Calculated properties

compound & space group & system & measured & method & volume [Å³ per atom] \\
\hline
GdU$_{4}$N$_{5}$ & P2$_{1}$/m & - & - & r²SCAN & 14.9 \\
Mn$_{5}$As$_{2}$Se$_{2}$ & Cccm & - & - & r²SCAN & 22.2 \\
KBF4 & I41/a & - & KBF4 (Pnma): volume 13.90 Å³/atom (diffraction) & GGA-PBE & 14.6 \\
MnBeGe & P4/nmm & - & - & r²SCAN & 13.2 \\
Co$_{3}$Pt & P6$_{3}$/mmc & - & - & r²SCAN & 12.1 \\
Th4Ni3Ir & Pm & no spin & - & r²SCAN & 22.0 \\
AgCrOF5 & Cm & - & - & r²SCAN & 12.7 \\
AgCuO$_{2}$ & Pmna & - & AgCuO2 (R-3m): volume 12.39 Å³/atom (diffraction) & GGA-PBE & 13.0 \\
PbSiO$_{3}$ (lead metasilicate) & I$\bar{4}$ & - & PbSiO3 (P2/c): volume 14.93 Å³/atom (diffraction) & r²SCAN & 17.7 \\
ScMgRuAu & F$\bar{4}$3m & - & - & r²SCAN & 16.7 \\
monazite neodymium phosphate & - & - & volume 12.14 Å³/atom (diffraction) & r²SCAN & 12.3 \\
MnSbO$_{2}$Cl & P2$_{1}$/c & - & - & r²SCAN & 17.4 \\
MnGeTe$_{2}$ & Pmn2$_{1}$ & - & - & r2SCAN+rVV10 & 28.7 \\
CuHg$_{2}$GaO$_{4}$ & P2/m & - & - & r²SCAN & 14.8 \\
BaYCuSe$_{3}$ & Cmcm & - & - & r2SCAN+rVV10 & 25.5 \\
RbLiReCl$_{6}$ & Pmmm & - & - & r2SCAN+rVV10 & 26.8 \\
BaP2 & C2/c & - & - & r2SCAN+rVV10 & 27.8 \\
NaLi2NbO4 & Pnma & - & - & HSE & 12.7 \\
RbInSe$_{2}$ (rubidium indium diselenide) & C2/c & - & - & r2SCANh & 35.5 \\
K$_{2}$CoPdF$_{6}$ & R$\bar{3}$ & - & - & r2SCAN+U & 14.4 \\
LaNiO$_{3}$ & I4/mcm & - & LaNiO3 (R-3c): volume 11.25 Å³/atom (diffraction) & r2SCAN+U & 11.3 \\
Dy$_{2}$Al$_{3}$Si$_{2}$ & C2/m & - & volume 18.85 Å³/atom (diffraction) & r²SCAN & 18.9 \\
KMnCl$_{3}$ (potassium manganese chloride) & Pnma & - & - & r2SCAN+U & 24.7 \\
K6Te5 & C2/m & - & - & GGA-PBE & 42.7 \\